[LDA] ordered MoSe0.5Te1.5 in No. 156: computed largest energy gap near the Fermi level = 0.553 eV, computed occupied-unoccupied gap = 0.553 eV
[LDA] open-framework Si (Si24), B_Si defect (site 3 of 3), 1 out of 36 (remark: doubtful): computed largest energy gap near the Fermi level = 0.320 eV; vs measured: undoped Si (Cmcm): band gap 1.29 eV (powder, optical absorption edge)